DFT results

1. H4MgZnO4 in C2/m, +1.5% uniaxial strain along [010]: DFT-LDA cell volume per atom 7.4 A^3/atom
2. GeZrO4 in R-3m, rhombohedral: DFT (PBEsol) (remark: without LO-TO splitting) highest optical phonon frequency at Γ 563 cm⁻¹; vs measured: GeZrO4 (I41/a): highest zone-centre phonon = 802 cm⁻¹ (powder, Raman spectroscopy)
3. CaLa2Sc in P-3m1, trigonal: optB88-vdW cell volume per atom 35.2 A^3/atom
4. Cs2LiSbI6 in Fm-3m, cubic: DFT (PBEsol) hole effective mass (harmonic mean over directions) 0.876 mₑ
5. Ba4HfZr3O12 in Im-3m, cubic, +1% biaxial strain in the (001) plane: PET-OMAD-S (machine-learned potential) strain energy 3.053 meV/atom, direction-averaged in-plane stress σip (positive for tension) 3.291 GPa
6. NaLa2FeO6 in R-3, rhombohedral, +1% biaxial strain in the (11-20) plane: LAK total magnetic moment per atom 0.30 μB/atom
7. Hf2GeSiO8 in I-4: DFT (PBE) calculated lowest direct bandgap 4.741 eV
8. Cr2PI in Pmn21, orthorhombic: DFT-LDA total magnetic moment per atom 0.00 μB/atom
9. NaCaIn3P4 in P-43m, cubic: GW (G0W0@PBE) calculated lowest direct bandgap 0.809 eV
10. CaCdAsI in Pmm2, orthorhombic, at 1 GPa: GLLB-SC CBM effective mass 0.23 mₑ
11. Ga3As2Sb in I-4m2: PET-OMAD-S+D3(BJ) (machine-learned potential) K0 64 GPa
12. K2AgVTe4 in Fddd, orthorhombic: DFT (PBE) ΔEf -0.60 eV atom⁻¹
13. GeHf2N4 in Pm, monoclinic: DFT (PBE) (remark: doubtful) CBM effective mass 0.42 mₑ
14. Al2AsSb in P-4m2, tetragonal: DFT-LDA C13 48.96 GPa, C33 96.70 GPa, C44 44.59 GPa, Poisson's ratio (Voigt–Reuss–Hill average) 0.272, HV (empirical estimate) 5.278 GPa, longitudinal wave velocity of the polycrystalline aggregate 5.206 km/s
15. germanium selenide in Ibam, orthorhombic, at 2 GPa: DFT (PBE) cell volume per atom 23.5 A^3/atom; vs measured: GeSe (Pnma) at ambient pressure: volume = 22.91 Å³/atom (diffraction)
16. Co5Ag2Cu in P3m1, trigonal, -1.5% biaxial strain in the (0001) plane: DFT (PBEsol) εzz (z normal to the (0001) plane) 1.053 %